Calculated properties

At the LDA level, Hf2CN [Fd-3m] (remark: doubtful: it includes the strain energy of another functional's geometry) shows a heat of formation of -1.81 eV/atom.
At the SCAN level, BaSrMn2O6 [P-6m2] (FM) (remark: doubtful: it includes the strain energy of another functional's geometry) shows a heat of formation of -2.62 eV/atom.
According to revPBE, AuInSe2 [P3m1] (remark: doubtful: it includes the strain energy of another functional's geometry) has a heat of formation of -0.27 eV/atom.
At the PW91 level, WRh3 [P63/mmc] (remark: doubtful: it includes the strain energy of another functional's geometry) shows a heat of formation of -0.26 eV/atom.
According to rSCAN, PtNiCu6 [P4/mmm] (remark: doubtful: it includes the strain energy of another functional's geometry) has a heat of formation of -0.05 eV/atom.
At the PBEsol level, tetragonal SrNbO3 shows a heat of formation of -2.95 eV/atom.
At the rev-vdW-DF2 level, MgTiO3 (magnesium metatitanate) [P4mm] shows a heat of formation of -2.95 eV/atom. In experiments on MgTiO3 (R-3), the formation enthalpy is -1570 kJ/mol, or -3.26 eV/atom (298 K, Kubaschewski's thermochemical tables).
According to PET-OMat-S (machine-learned potential), PbSn2C3 [P3m1] has a heat of formation of 0.98 eV/atom.
According to PBE+D3(BJ), TiPd2Te4Se2 [P3m1] has a heat of formation of -0.42 eV/atom.
At the PET-OMAD-S (machine-learned potential) level, NbWTa2Ge8 [Pmmm] shows a heat of formation of -0.22 eV/atom.
According to PBEsol, GeSb2Te4 (GST-124) [I-4m2] has a heat of formation of -0.01 eV/atom. When GeSb2Te4 (layered tetradymite-like, R-3m) is measured, the formation enthalpy is -79.14 kJ/mol (298 K, silver-saturated, extrapolated from 455-505 K, EMF of galvanic cells).
At the PBE level, Cs2Ag2SiGeO6 [C2] (remark: doubtful: it includes the strain energy of another functional's geometry) shows a heat of formation of -1.51 eV/atom.